Computed values

alpha-WB (I41/amd, No. 141), (110) in-plane biaxial strain of -0.5% / DFT-PBEsol / volume: 10.2 Å³/atom; vs lab value: unstrained WB (I41/amd): volume = 10.27 Å³/atom (diffraction)
CdPo (F-43m) / DFT-PBEsol (remark: without LO-TO splitting) / top optical phonon: 123 cm-1
urea phase IV (CH4N2O) / HSE12s+SOC / theoretical band gap: 7.01 eV
Cu2GeSe3 (Fdd2, No. 43), at 6 gigapascals / DFT-PBEsol / volume: 19.8 Å³/atom; vs lab value: Cu2GeSe3 (Cc) at ambient pressure: volume = 21.48 Å³/atom (293 K, diffraction)
Y3C2 (R-3m, No. 166), (11-20) in-plane biaxial strain of -0.8% / SevenNet-0 (machine-learned potential) / energy relative to the unstrained cell: 1.070 meV/atom / mean in-plane stress, positive in tension: -1.038 GPa
BiTaTe4 (C2/m, No. 12) / r2SCAN+D3(BJ) / density of states within about 0.2 eV of the Fermi level: 0.262 states/eV per atom
Hf5Sb4 (I4/m, No. 87) / DFT-r2SCAN / volume: 25.3 Å³/atom
ordered Ta0.25Nb0.75As (P21/m, No. 11), at 3 gigapascals / DFT-PBEsol / volume: 17.4 Å³/atom
Fe3TlCd2 (P4/mmm, No. 123) / DFT-r2SCAN / lowest optical phonon at the zone centre (negative if imaginary): 31.02 cm⁻¹
ZrSnS2Te2 (P-3m1, No. 164) / BEEF-vdW / volume: 30.3 Å³/atom
CrGeAl2 (I4/mmm) / DFT-PBEsol / density of states within about 0.4 eV of the Fermi level: 0.572 states/eV per atom / largest spin moment on one atom: 2.051 μB / magnetocrystalline anisotropy (positive for an easy axis): 0.003 meV/atom / magnetocrystalline anisotropy per volume (positive for an easy axis): 0.039 MJ/m³ / orbital moment of the most magnetic element: -0.016 μB
CuO2F (C2221), -3% biaxial strain in the (001) plane / r2SCAN+D3(BJ) / density of states within about 0.2 eV of the Fermi level: 0.173 states/eV per atom / mean in-plane stress, positive in tension: -4.966 GPa
MnSTe (P-6m2, No. 187) / DFT-PBEsol (remark: not the ground state; doubtful: it includes the strain energy of another functional's geometry) / energy of formation: -0.21 eV/atom
NaPrRuH6 (F-43m) / DFT-PBEsol / reflectance at 589 nm: 20.19 % / refractive index at 589 nm: 2.600 / extinction coefficient at 589 nm: 0.268 / refractive index at 193 nm: 1.649 / extinction coefficient at 193 nm: 1.734
2H-SrNiO3, at 3 gigapascals / r2SCAN+rVV10 / hole mass (harmonic mean over directions): 3.508 m_e
YbPt (Pm-3m, No. 221), (111) in-plane biaxial strain of +2.4% / AM05 / theoretical band gap: 0.00 eV
ordered Mg0.5Zn0.5S0.75Te0.25 (Pmmm, No. 47) / TM / volume: 18.5 Å³/atom
Fe3Al2Ga (P-3m1, No. 164) / DFT (LDA) / volume: 11.2 Å³/atom
BiSbTe (Pnma, No. 62) / vdW-DF2 / volume: 40.1 Å³/atom
1T-NbTe2 / TPSS / density of states within about 0.2 eV of the Fermi level: 0.672 states/eV per atom / mean Fermi velocity: 4.345 10⁵ m/s
LaAuSi (P63mc, No. 186) / DFT-PBEsol / density: 8.911 g/cm³ / mean distance to the nearest neighbour: 2.741 Å / lattice constant a: 4.336 Å / lattice constant c: 8.333 Å / mean distance from the Si site to its 3 nearest neighbours: 2.506 Å
NbMo3Se7Te (P3m1), +1% biaxial strain in the (0001) plane / r2SCAN+D3(BJ) / energy relative to the unstrained cell: 2.582 meV/atom / mean in-plane stress, positive in tension: 2.049 GPa
Nb11W (Immm), +0.75% uniaxial strain along [010] / DFT-r2SCAN / theoretical band gap: 0.00 eV
C2H9N11O8 (C2/c, No. 15), at 1.5 gigapascals / r2SCAN+D3(BJ) (remark: doubtful: two programs disagree under rVV10) / mean electron mass: 5.35 m_e
RbTlLi2Cd2Te4 (C222, No. 21) / TASK / mean electron mass: 0.55 m_e
La3LuBiSb3 (Amm2, No. 38) / DFT-PBEsol / density of states within about 0.2 eV of the Fermi level: 0.154 states/eV per atom
Pd3PtCu4 (P4/mmm, No. 123), P4/mmm ordering, 50% unlike pairs / r2SCAN+SOC / density of states within about 0.4 eV of the Fermi level: 1.013 states/eV per atom / energy relative to the Im-3m order: 4.057 meV/atom
CaAgBi (P63mc, No. 186), at 4 gigapascals / DFT-PBEsol / volume: 24.0 Å³/atom
NbMo2S3Te2Se (Cm) / DFT (LDA) (remark: doubtful: it includes the strain energy of another functional's geometry) / energy of formation: -0.82 eV/atom
WTeO6 (Cmmm) / DFT-PBEsol / volume: 14.6 Å³/atom
Sc2SeTe2 (R-3m) / optB88-vdW / volume: 28.1 Å³/atom
ordered Sn0.25Ge0.5Si0.25O2 (Cmmm, No. 65), uniaxial [010] strain of -0.8% / MACE-MPA-0 (machine-learned potential) / energy relative to the unstrained cell: 0.816 meV/atom / uniaxial stress, positive in tension: -3.276 GPa